DFT results

According to GFN1-xTB (tight binding), BAs (P6_3/mmc) ((0001) plane strained biaxially by +3%, remaining dimensions unchanged) (remark: without LO-TO splitting) has a highest Γ-point phonon frequency of 713 1/cm. Measurements on unstrained BAs (zinc blende, F-43m) find a highest zone-centre phonon of 698 cm⁻¹ (single crystal, 294 K, Raman spectroscopy).
According to GGA-PBE, Al2PBi (R-3m) (+2.4% (0001) biaxial strain) (remark: doubtful: it includes the strain energy of another functional's geometry) has an E(ε) − E(0) of 2.194 meV/atom.
At the r²SCAN level, SiTi (Fm-3m) (-0.5% biaxial strain in the (001) plane) (remark: without LO-TO splitting) shows a highest Γ-point phonon frequency of 408 1/cm.
According to PET-OMAD-S (machine-learned potential), SnGe3 (P-4m2) (+2% biaxial strain in the (100) plane, other dimensions held) has a lowest Γ-point phonon frequency excluding acoustic modes (imaginary reported as negative) of 58.53 1/cm.
According to GGA-PBEsol, VNb (Cmmm) (remark: without LO-TO splitting) has a highest Γ-point phonon frequency of 228 1/cm.
According to DFT-LDA, tetragonal zircon VBiO4 (I4_1/amd) has a hole eff. mass (directional harmonic avg.) of 0.743 mₑ.
According to GGA-PBEsol, ordered Ba0.5Sr0.5TiO3 (Amm2) has a volume per atom of 12.3 Å3/atom.
According to GGA-PBE, Al6Cu2PtMn3 (P2/m) (P = 4.5 GPa) has a total magnetic moment per atom of 0.51 μB/atom.
At the r²SCAN level, NiPt2Co2Fe5 (P4/mmm) (+1% [110] uniaxial strain) shows a D(E) averaged from about 0.2 eV below to about 0.2 eV above E_F of 0.607 states/eV per atom, a degree of spin polarisation around E_F of -56.79 % and a highest spin moment of any atom of 3.090 μB.
At the MACE-MPA-0+D3(BJ) (machine-learned potential) level, PtSnS2Se2 (P3m1) (+2.4% [1-100] uniaxial strain) shows a volume per atom of 22.4 Å3/atom.
According to GGA-PBEsol, GaFe2P (P2_1) (+3% (001) biaxial strain) has a total magnetic moment per atom of 0.50 μB/atom.
According to WC, C15 Zn2Hf (Fd-3m) has a D(E) averaged from about 0.2 eV below to about 0.2 eV above E_F of 1.172 states/eV per atom.